Simulation summary

We ran DFT-HSE06 on NaAuPbSe2 (P-1) and found that its calculated widest gap near the Fermi level is 1.426 eV and its calculated gap between filled and empty levels is 1.426 eV.

When Zr substituting for Hf in β-HfMo2O8 (C2/c) (1 in 4) is calculated with DFT-HSE06, the calculated widest gap near the Fermi level is 4.367 eV and the calculated gap between filled and empty levels is 4.367 eV.

When P substituting for S (2-fold site) in PtGeS2Se (C2/m) (5% P) is calculated with DFT-HSE06, the calculated widest gap near the Fermi level is 1.199 eV, the calculated gap between filled and empty levels is 1.199 eV, the net spin moment of the cell is 1 μB and the largest spin moment on one atom is 0.471 μB.

We ran DD-r2SCANH on HfZrO4 (I4_1md) and found that its calculated widest gap near the Fermi level is 6.662 eV and its calculated gap between filled and empty levels is 6.662 eV.

We ran r2SCAN+D3(BJ) on neutral V_Bi (site 2 of 3) in Bi3SbSTe5 (Cm) (30-site supercell) (remark: doubtful: the moment doesn't fit the electron count, so bands are partly filled on this k-mesh) and found that its calculated widest gap near the Fermi level is 0.546 eV and its calculated gap between filled and empty levels is 0.000 eV.

We ran OFR2 on Cd2Zn5Te7 (R3m) and found that its calculated widest gap near the Fermi level is 1.034 eV and its calculated gap between filled and empty levels is 1.034 eV.

When a neutral In-on-Al antisite (site 3 of 3) in InGa4Al3Se8 (P3m1) (64-atom cell) is calculated with r2SCAN+rVV10, the calculated widest gap near the Fermi level is 1.423 eV and the calculated gap between filled and empty levels is 1.423 eV.

When Al_Ga (site 4 of 5) in In3Ga5P7As (Pmm2) (1 of 10 replaced) is calculated with WC, the calculated widest gap near the Fermi level is 1.027 eV and the calculated gap between filled and empty levels is 1.027 eV.

We ran WC on Ga_Sn in Sn2TiO4 (P4_2/mbc) (1 of 8 replaced) and found that its calculated widest gap near the Fermi level is 0.233 eV and its calculated gap between filled and empty levels is 0.233 eV. Measurements on Sn2TiO4 (P42/mbc) find an optical gap of 1.5 eV (roughly, the onset of the photovoltage, at an unstated temperature, by surface photovoltage spectroscopy, on a powder).

We ran DFT-HSE06 on neutral V_K (8-fold site) in K2As3 (Fmmm) (30-site supercell) and found that its calculated widest gap near the Fermi level is 0.858 eV and its calculated gap between filled and empty levels is 0.000 eV.

We ran DFT-HSE06 on Sb_Sn in Si4Ge3Sn (C2) (1 of 6 replaced) and found that its calculated widest gap near the Fermi level is 0.473 eV and its calculated gap between filled and empty levels is 0.000 eV.

When Y2MnS4 (Cmc2_1) is calculated with r2SCAN+rVV10 (remark: not the ground state), the calculated widest gap near the Fermi level is 0.584 eV and the calculated gap between filled and empty levels is 0.584 eV.

When a neutral Li interstitial in CdZn7S6Se2 (P3m1) (48-atom cell) is calculated with r2SCAN+D4, the calculated widest gap near the Fermi level is 1.976 eV and the calculated gap between filled and empty levels is 0.000 eV.

We ran DFT-HSE06 on Ca_La in monoclinic LaNbO4 (1 of 4 replaced) and found that its calculated widest gap near the Fermi level is 4.730 eV, its calculated gap between filled and empty levels is 0.189 eV, its net spin moment of the cell is 1 μB and its largest spin moment on one atom is 0.239 μB. In the lab, undoped LaNbO4 (monoclinic fergusonite, C2/c) shows a band gap of 4.35 eV (powder, UV-vis diffuse reflectance).

We ran DFT-r2SCAN on neutral H_i in Cs2IrPdO6 (P-3m1) (30-site supercell) (remark: not the ground state) and found that its calculated widest gap near the Fermi level is 0.263 eV and its calculated gap between filled and empty levels is 0.248 eV.

We ran DFT-HSE06 on Cu substituting for Pd in Hf2RuPdBi2 (Fdd2) (1 in 4) and found that its calculated widest gap near the Fermi level is 0.559 eV and its calculated gap between filled and empty levels is 0.000 eV.

We ran r2SCAN+D3(BJ) on a neutral Rb vacancy in vacancy-ordered double perovskite Rb2ZrCl6 (Fm-3m) (36-atom cell) and found that its calculated widest gap near the Fermi level is 3.992 eV and its calculated gap between filled and empty levels is 0.000 eV.

We ran DFT-r2SCAN on O substituting for S in a sheet of BiSF (25% O) and found that its calculated widest gap near the Fermi level is 2.022 eV and its calculated gap between filled and empty levels is 2.022 eV.

When Zr substituting for Mg in MgCN2 (R-3m) (1 in 16) is calculated with SCAN0, the calculated widest gap near the Fermi level is 3.549 eV, the calculated gap between filled and empty levels is 2.446 eV, the net spin moment of the cell is 2 μB and the largest spin moment on one atom is 1.178 μB.

We ran HSE06+D3(BJ) on N_O (3-fold site) in orthorhombic CuGeO3 (Pmma) (1 of 18 replaced) (remark: not the ground state) and found that its calculated widest gap near the Fermi level is 2.122 eV, its calculated gap between filled and empty levels is 2.122 eV, its net spin moment of the cell is 7 μB and its largest spin moment on one atom is 0.778 μB. Measurements on undoped CuGeO3 (Pmma) find an optical gap of 3.5 eV (roughly, at an unstated temperature, from the absorption edge).

We ran r2SCAN+D3(BJ) on Pb_Al (next to 1 In and 3 Se) in InGa2AlSe4 (P3m1) (1 of 6 replaced) and found that its calculated widest gap near the Fermi level is 0.661 eV and its calculated gap between filled and empty levels is 0.000 eV.

When Hf2ZrSiC4 (P3m1) is calculated with WC, the calculated widest gap near the Fermi level is 0.974 eV and the calculated gap between filled and empty levels is 0.974 eV.

When a two-dimensional structure of Sb2SSeTe is calculated with DFT-HSE06 (remark: doubtful: the cell's symmetry or starting geometry may have kept it from a lower structure), the calculated widest gap near the Fermi level is 0.958 eV and the calculated gap between filled and empty levels is 0.958 eV.

We ran mBEEF on Se_Br (next to 2 In and 4 K) in K4InBr5 (I4/m) (1 of 20 replaced) and found that its calculated widest gap near the Fermi level is 2.675 eV and its calculated gap between filled and empty levels is 0.000 eV.